* perovskite sodium magnesium fluoride (space group Pnma, no. 62): DFT (LDA) (remark: doubtful: it includes the strain energy of another functional's geometry) E_f -3.48 eV atom⁻¹ [experiment: formation enthalpy -1702 kJ/mol (powder, 298 K, precipitation calorimetry)]
* TiSnS2Se2 (space group P3m1, no. 156), +0.5% biaxial strain in the (0001) plane: DFT (LDA) cell volume per atom 21.1 Å3/atom
* SnCd2Se2Te (space group P3m1), at 3 GPa: DFT (PBEsol) a 4.092 Å, c-axis length 9.927 Å, crystallographic density Dx 7.256 g/cm^3, nearest-neighbor distance averaged over all atoms 2.844 Å, shortest bond length from Se to its first coordination sphere 2.797 Å, longest center-to-vertex distance in the Se coordination polyhedron 2.913 Å
* Al3PAs2 (space group Cc, no. 9): PET-OMat-S (machine-learned potential) cell volume per atom 22.6 Å3/atom
* PtHfS4 (space group P2/m, no. 10), -2.4% biaxial strain in the (100) plane: DFT (PBE) computed min. direct gap 0.870 eV
* antifluorite sodium sulfide (space group Fm-3m, no. 225): PET-OMat-S+D3(BJ) (machine-learned potential) cell volume per atom 22.3 Å3/atom [experiment: volume 23.39 Å³/atom (diffraction)]
* CdMgGe2O4 (space group Pm, no. 6): DFT (PBE) (remark: without LO-TO splitting) highest optical phonon frequency at Γ 696 cm^-1
* CaPbPI (space group Pmm2): DFT (PBE) crystallographic density Dx 3.996 g/cm^3, nearest-neighbor distance averaged over all atoms 2.824 Å, a 4.246 Å, lattice constant b 4.736 Å, c-axis length 8.372 Å, mean distance d_avg of the 4 nearest atoms from the Ca site 2.930 Å
* NbCs3O8 (space group I-42m, no. 121): DFT (PBE) (remark: doubtful) mh* (harmonic average over directions) 4.938 m₀
* MoVN2 (space group P-6m2, no. 187): DFT (PBEsol) density of states N(E) averaged over approximately EF ± 0.2 eV 0.612 states/eV per atom
* GaIn5N6 (space group P3m1, no. 156): DFT (PBEsol) cell volume per atom 14.8 Å3/atom
* C11b tungsten disilicide, -1% biaxial strain in the (100) plane: revPBE lowest q = 0 optical phonon frequency ν_opt (minus sign if imaginary) 256.3 cm^-1
* Al2BiLaO6 (space group R32, no. 155), +1.12% shear strain between [1-100] and [0001]: hybrid DFT (HSE06) (remark: doubtful: the cells may differ in a second way, such as a distortion that only some of them made, so their differences needn't come from the stated change) computed min. direct gap 4.196 eV
* SnVS4 (space group P2/m, no. 10): DFT (LDA) density of states N(E) averaged over approximately EF ± 0.2 eV 0.483 states/eV per atom, degree of spin polarisation around EF 35.74 %, maximum site-projected spin moment 0.582 Bohr magnetons
* Zn5S3Se2 (space group R3m, no. 160), at 2 GPa: PET-OMAD-S (machine-learned potential) cell volume per atom 19.9 Å3/atom
* InScN2 (space group R-3m, no. 166): GW (G0W0@PBE) computed min. direct gap 3.338 eV